Simulation summary

compound	space group	system	lab value	method	remark	result
Ta3Os	Pm-3n	-	-	r2SCAN	-	lattice constant a 5.143 Å; density 17.89 g/cm³; mean distance to the nearest neighbour 2.648 Å; shortest distance from Ta to its first shell of neighbours 2.572 Å; longest distance from Ta to its first shell of neighbours 3.150 Å
AgIn3Sb3	I4mm, #107	-	-	PBEsol	-	lattice constant a 3.238 Å; lattice constant c 32.78 Å; density 7.901 g/cm³; mean distance to the nearest neighbour 3.126 Å; shortest distance from Ag to its first shell of neighbours 2.966 Å; longest distance from Ag to its first shell of neighbours 3.238 Å
Ta8Co3NiAl12	R-3m, #166	at 5 GPa	-	r2SCAN	-	lattice constant a 10.04 Å; lattice constant c 11.69 Å; density 9.790 g/cm³; mean distance to the nearest neighbour 2.567 Å; shortest distance from Al to its first shell of neighbours 2.419 Å; longest distance from Al to its first shell of neighbours 2.900 Å
CdGeTeO6	P-31m, #162	-	-	r2SCAN+D3(BJ)	-	lattice constant a 5.163 Å; lattice constant c 9.657 Å; density 6.089 g/cm³; mean distance to the nearest neighbour 1.953 Å; shortest distance from Ge to its first shell of neighbours 1.911 Å; longest distance from Ge to its first shell of neighbours 1.911 Å
CrMn3Ni2	Amm2, #38	at 12 GPa	-	r2SCAN	-	lattice constant a 3.974 Å; lattice constant b 2.386 Å; lattice constant c 12.81 Å; density 9.141 g/cm³; mean distance to the nearest neighbour 2.384 Å; shortest distance from Mn to its first shell of neighbours 2.382 Å
NaLiZnTe2	P3m1, #156	+3% (0001) biaxial strain	-	HSE06	-	lattice constant a 4.605 Å; lattice constant c 7.502 Å; density 4.224 g/cm³; mean distance to the nearest neighbour 2.801 Å; shortest distance from Li to its first shell of neighbours 2.756 Å; longest distance from Li to its first shell of neighbours 3.269 Å
TaMo3Se6Te2	P3m1, #156	-	-	r2SCAN+D3(BJ)	-	lattice constant a 3.395 Å; lattice constant c 26.48 Å; density 7.524 g/cm³; mean distance to the nearest neighbour 2.580 Å
Ni2PtCu4Al3	P3m1	-	-	r2SCAN	-	lattice constant a 4.024 Å; lattice constant c 9.874 Å; density 7.768 g/cm³; mean distance to the nearest neighbour 2.398 Å; shortest distance from Pt to its first shell of neighbours 2.542 Å; longest distance from Pt to its first shell of neighbours 2.911 Å
Ir5CoAl4	P4/mmm, #123	-	-	PBEsol	-	lattice constant a 2.971 Å; lattice constant c 14.98 Å; density 14.17 g/cm³; mean distance to the nearest neighbour 2.561 Å
Zr3Cu	Pm-3m, #221	-	-	r2SCAN	-	lattice constant a 4.302 Å; density 7.033 g/cm³; mean distance to the nearest neighbour 3.042 Å
Fe7Pd9	I4/mmm, #139	+0.5% (110) biaxial strain	-	PBEsol	not the ground state	lattice constant a 7.731 Å; lattice constant c 7.226 Å; density 10.37 g/cm³; mean distance to the nearest neighbour 2.600 Å; shortest distance from Pd to its first shell of neighbours 2.581 Å; longest distance from Pd to its first shell of neighbours 2.782 Å
GaBr2I	C2/m, #12	-	-	r2SCAN+D3(BJ)	-	lattice constant a 12.70 Å; lattice constant b 7.590 Å; lattice constant c 7.580 Å; density 3.939 g/cm³; mean distance to the nearest neighbour 2.373 Å; β of the conventional cell 124.7 °
β-Ta2N	-	uniaxially strained by -2.4% along [1-100]	unstrained Ta2N (P-31m): a = 5.285, c = 4.919 Å; unstrained Ta2N (hexagonal): density = 15.81 g/cm³	r2SCAN	-	lattice constant a 5.203 Å; lattice constant c 4.976 Å; density 15.81 g/cm³; mean distance to the nearest neighbour 2.134 Å; shortest distance from Ta to its first shell of neighbours 2.125 Å; longest distance from Ta to its first shell of neighbours 2.170 Å
Mg3Y2Co2	Cmmm, #65	-	-	r2SCAN	-	lattice constant a 3.692 Å; lattice constant b 20.95 Å; lattice constant c 3.903 Å; density 4.056 g/cm³; mean distance to the nearest neighbour 2.731 Å; shortest distance from Co to its first shell of neighbours 2.221 Å
Na2TlPO4	I-42m, #121	-	-	HSE06	-	lattice constant a 5.618 Å; lattice constant c 7.479 Å; density 4.859 g/cm³; mean distance to the nearest neighbour 1.905 Å
Mn4Fe3Ni	Fmmm	-	-	PBEsol	-	lattice constant a 5.483 Å; lattice constant b 7.866 Å; lattice constant c 7.989 Å; density 8.596 g/cm³; mean distance to the nearest neighbour 2.397 Å
ordered LaIn0.5Ga0.5	P4/mmm, #123	-	-	PBEsol	-	lattice constant a 3.787 Å; lattice constant c 7.669 Å; density 6.981 g/cm³; mean distance to the nearest neighbour 3.260 Å
HfTiGe	P-62m	+1% uniaxial strain along [11-20]	-	r2SCAN	-	lattice constant a 7.059 Å; lattice constant c 3.671 Å; density 9.350 g/cm³; mean distance to the nearest neighbour 2.675 Å; shortest distance from Ti to its first shell of neighbours 2.552 Å; longest distance from Ti to its first shell of neighbours 2.710 Å
BaVAs2O8	C2/m, #12	at 15 GPa	-	r2SCAN	-	lattice constant a 7.519 Å; lattice constant b 5.348 Å; lattice constant c 7.219 Å; density 5.418 g/cm³; mean distance to the nearest neighbour 1.772 Å; shortest distance from O to its first shell of neighbours 1.655 Å
NbW5Mo	Fmm2, #42	+1.5% (001) biaxial strain	-	r2SCAN	-	lattice constant a 3.226 Å; lattice constant b 4.565 Å; lattice constant c 31.17 Å; density 16.04 g/cm³; mean distance to the nearest neighbour 2.733 Å; shortest distance from W to its first shell of neighbours 2.719 Å
Sc4PSeS2	P2/m, #10	-1% (100) biaxial strain	-	r2SCAN	-	lattice constant a 6.521 Å; lattice constant b 3.704 Å; lattice constant c 6.488 Å; density 3.965 g/cm³; mean distance to the nearest neighbour 2.607 Å; shortest distance from Se to its first shell of neighbours 2.717 Å
GeSi8C	R3m, #160	uniaxially strained by -3% along [11-20]	-	r2SCAN	-	lattice constant a 3.727 Å; lattice constant c 46.02 Å; density 2.841 g/cm³; mean distance to the nearest neighbour 2.200 Å; shortest distance from C to its first shell of neighbours 1.901 Å; longest distance from C to its first shell of neighbours 1.901 Å
ZnCd2Sn3O6	P4mm, #99	at 6 GPa	-	rev-vdW-DF2	-	lattice constant a 3.958 Å; lattice constant c 11.33 Å; density 6.944 g/cm³; mean distance to the nearest neighbour 2.170 Å; shortest distance from Sn to its first shell of neighbours 2.206 Å; longest distance from Sn to its first shell of neighbours 2.332 Å
CrRu2Rh6	C2/m, #12	-1.2% (001) biaxial strain	-	r2SCAN	-	lattice constant a 13.76 Å; lattice constant b 2.651 Å; lattice constant c 6.709 Å; density 12.17 g/cm³; mean distance to the nearest neighbour 2.597 Å; shortest distance from Rh to its first shell of neighbours 2.573 Å
chalcopyrite ZnGeP2	-	-	a = 5.46, c = 10.76 Å (chalcopyrite), density = 4.12 g/cm³ (single crystal)	HSE06	-	lattice constant a 5.471 Å; lattice constant c 10.74 Å; density 4.133 g/cm³; mean distance to the nearest neighbour 2.342 Å; shortest distance from Zn to its first shell of neighbours 2.379 Å; longest distance from Zn to its first shell of neighbours 2.379 Å
Ta2Ir	I4/mmm, #139	uniaxially strained by -2% along [001]	-	r2SCAN	-	lattice constant a 2.913 Å; lattice constant c 11.87 Å; density 18.27 g/cm³; mean distance to the nearest neighbour 2.776 Å; shortest distance from Ir to its first shell of neighbours 2.776 Å; longest distance from Ir to its first shell of neighbours 2.913 Å
Sn2As2Te5	P-3m1, #164	ordering with P-3m1 symmetry, 29% of pairs unlike	-	r2SCAN+rVV10	-	lattice constant a 4.235 Å; lattice constant c 17.19 Å; density 6.376 g/cm³; mean distance to the nearest neighbour 2.982 Å
CBr3F3Ge	C2/m, #12	at 4 GPa	-	HSE06+D3	-	lattice constant a 11.61 Å; lattice constant b 8.600 Å; lattice constant c 6.340 Å; density 4.003 g/cm³; mean distance to the nearest neighbour 1.761 Å; shortest distance from C to its first shell of neighbours 1.336 Å
CrF6	R-3, #148	at 2 GPa	-	r2SCAN+rVV10	-	lattice constant a 4.581 Å; lattice constant c 12.60 Å; density 3.611 g/cm³; mean distance to the nearest neighbour 1.736 Å; shortest distance from Cr to its first shell of neighbours 1.736 Å; longest distance from Cr to its first shell of neighbours 1.736 Å
ordered Sn0.5Ge0.5Se	C2/m, #12	uniaxially strained by -2% along [0001]	-	r2SCAN	-	lattice constant a 7.159 Å; lattice constant b 4.135 Å; lattice constant c 7.025 Å; density 5.929 g/cm³; mean distance to the nearest neighbour 2.871 Å; shortest distance from Sn to its first shell of neighbours 2.967 Å
C4H12Br4FeP	F-43m, #216	-	-	HSE06+D3	-	lattice constant a 11.14 Å; density 2.240 g/cm³; mean distance to the nearest neighbour 1.407 Å
1T-TaS2	-	-	a = 3.36, c = 5.9 Å (octahedral coordination), density = 7.16 g/cm³ (1s, x-ray)	r2SCAN+D3(BJ)	-	lattice constant a 3.363 Å; lattice constant c 5.916 Å; density 7.022 g/cm³; mean distance to the nearest neighbour 2.465 Å; shortest distance from Ta to its first shell of neighbours 2.465 Å; longest distance from Ta to its first shell of neighbours 2.465 Å